Formula	Space group	System	experimental value	Theory	Remark	top zone-centre optical mode [cm-1]
2H-InCuO2	-	(11-20) in-plane biaxial strain of -0.8%	unstrained InCuO2 (3-layer polytype, R-3m): highest zone-centre phonon 678 cm⁻¹ (powder, Raman)	PET-MAD-S 1.6+D3(BJ) (machine-learned potential)	without LO-TO splitting	738
ordered W0.5Mo0.5SSe	P3m1	(0001) in-plane biaxial strain of -1%	-	GFN1-xTB (tight binding)	without LO-TO splitting	424
GeSb2S2Te2	Cm	-	-	PET-OMat-S (machine-learned potential)	without LO-TO splitting	310
ScGa2N3	P6_3mc	-	-	PBE	without LO-TO splitting	692